DFT results

crystal; symmetry; system; functional; remark; result; lab value
CuNi2Ti5; Imm2; same cell size and shape as Ni2CuAl5; HSE03; -; average DOS within approximately ±0.2 eV of the Fermi level 0.802 states/eV per atom; -
Li2PtH6 (lithium hexahydridoplatinate(IV)); Fm-3m; -; DFT (PBEsol); -; "Voigt-Reuss-Hill Poisson ratio ν_VRH 0.195; longitudinal wave velocity of the polycrystalline aggregate 3.787 km s⁻¹; polycrystalline shear wave velocity 2.331 km s⁻¹; θD^el 383.6 K"; -
tetragonal perovskite strontium hafnate; -; -; DFT (PBEsol); -; mean atomic volume 13.4 Å³ per atom; -
Au2Ga2Pd3; C2/m; uniaxial strain ∥ [001]: -1%; HSE12s; -; calculated bandgap energy 0.00 eV; -
Ca2TcO4; I4/mmm; -; r2SCAN meta-GGA; -; "reflectance at 589 nm 10.08 %; RI at 589 nm 0.546; absorption index k at 589 nm 0.198; RI at 193 nm 2.088; absorption index k at 193 nm 0.955"; -
Ag6Au2In; Immm; -; r2SCAN meta-GGA; -; heat of formation -0.07 eV/atom; -
CS2 (carbon disulfide); P4_2/mnm; -; DFT-LDA; -; lowest ω_opt(Γ) (< 0 if imaginary) 50.83 1/cm; -
Li2MgS4Sn; I-42m; -; DFT (PBEsol); -; "c33 47.91 GPa; c44 20.75 GPa; Voigt-Reuss-Hill Poisson ratio ν_VRH 0.329; longitudinal wave velocity of the polycrystalline aggregate 4.767 km s⁻¹; polycrystalline shear wave velocity 2.408 km s⁻¹; θD^el 288.1 K"; -
LuOPZn; R-3m; -; DFT (PBEsol); -; bulk modulus 114 GPa; -
C14H16N2S6; P-1; pressure: 4 GPa; rSCAN; doubtful; mh* (harmonic average over directions) 1.090 m_0; -
AsGa6N4P; P3m1; -; SevenNet-0 (machine-learned potential); doubtful: it relaxed to a cell whose proportions differ from the given one's by over 8%; mean atomic volume 14.5 Å³ per atom; -
C18H4F4N4S4; P-1; pressure: 1 GPa; DFT-LDA; -; calculated minimum direct energy gap 1.442 eV; -
AlRu5Ti4; P4/mmm; uniaxial strain ∥ [100]: -1.2%; r2SCAN meta-GGA; -; "average DOS within approximately ±0.2 eV of the Fermi level 0.226 states/eV per atom; E_strain 2.868 meV atom⁻¹; uniaxial stress (tension positive) -4.902 GPa"; -
Cl2K; C2/m; -; RPA@r2SCAN; -; heat of formation -1.50 eV/atom; -
Sr2TaO4; I4/mmm; -; SCAN+rVV10; -; average DOS within approximately ±0.2 eV of the Fermi level 0.344 states/eV per atom; -
Co2B (dicobalt boride); I4/mcm; uniaxial strain ∥ [110]: +1%; SOGGA11; -; mean atomic volume 9.1 Å³ per atom; unstrained Co2B (I4/mcm): volume 8.85 Å³/atom (diffraction)
HfNTi; P4/nmm; same cell size and shape as HfCrN; r2SCAN+rVV10; -; average DOS within approximately ±0.2 eV of the Fermi level 0.685 states/eV per atom; -
Ta2IrCo3Ni2; Cmmm; -; r2SCAN meta-GGA; -; bulk modulus 259 GPa; -
La2O6SrTi; R-3; -; r2SCAN meta-GGA; doubtful; average electron effective mass 2.00 m_0; -
HfS3Se5Sn3; P3m1; -; v2-sregTM; -; average electron effective mass 0.50 m_0; -
Ba2CaRuSe6; I4/m; -; r2SCAN meta-GGA; -; "average DOS within approximately ±0.2 eV of the Fermi level 0.352 states/eV per atom; largest atomic spin magnetic moment 0.000 μB"; -
Ta3W3Mo2; Cmm2; -; HSE06 hybrid DFT; -; heat of formation -0.05 eV/atom; -
IrNb2O8Ru; Imm2; biaxially strained by +1.5% in the (001) plane; PBEsol+DMFT; -; "largest screened d-shell local moment in the paramagnetic phase 0.807 μB; largest equal-time local magnetic moment of any d shell 1.436 μB"; -
HfNiTi; Pnma; -; DFT (PBEsol); -; heat of formation -0.34 eV/atom; -